Pb6SeTe5 [#10], shear strain of +4.5% between the [100] and [001] directions | GLLB-SC | electron band mass: 0.15 m0
ordered Li2Ge0.5Si0.5P2 [#38], in the unit cell of Li4PbSiP4 | GGA-PBE | computed energy band gap: 0.00 eV
W2Mo2SSe7 [P3m1] | PBE0@PBE | computed Eg (direct): 2.542 eV
InGaAl2Se6 [Cm], -1.2% biaxial strain in the (001) plane | GGA-PBE | electron band mass: 0.24 m0
zinc-blende ZnS [F-43m], +4.5% shear strain between [110] and [001] | WC | elastic strain energy: 5.507 meV per atom | shear stress component: 2.039 GPa
HfTaNb2N4 [P2/m], at 7.5 GPa | PET-OMAD-S (machine-learned potential) | average volume per atom: 10.5 Å3/atom
YSc3O6 [#146], +4.5% biaxial strain parallel to (11-20), zero out-of-plane strain | GGA-PBE | mean nearest-neighbour distance: 2.131 Å | smallest first-neighbour distance of oxygen: 2.089 Å | distance from oxygen to the furthest atom in its first coordination sphere: 2.452 Å
Ti4CN3 [#166], -1.5% (0001) biaxial strain | CHGNet 0.3.0 (machine-learned potential) | elastic strain energy: 4.189 meV per atom | average of the two in-plane principal stresses (tension taken as positive): -4.693 GPa
PbSrZr2O6 [#123], in the unit cell of BaSrZr2O6 | r²SCAN (remark: doubtful) | electron band mass: 0.82 m0
beta-tungsten diphosphide | GGA-PBEsol | N(E) within ~0.2 eV of EF: 0.180 states/eV per atom
1T-SnSe2 [P-3m1], -3% biaxial strain in the (0001) plane | rev-vdW-DF2 | average volume per atom: 26.2 Å3/atom; vs expt.: unstrained SnSe2 (P-3m1): volume 25.64 Å³/atom (diffraction)
NbMo [#221] | GGA-PBE | mass density: 9.352 g/cm3 | mean nearest-neighbour distance: 2.793 Å | a-axis lattice constant: 3.225 Å | mean distance between the molybdenum site and the 8 closest atoms: 2.793 Å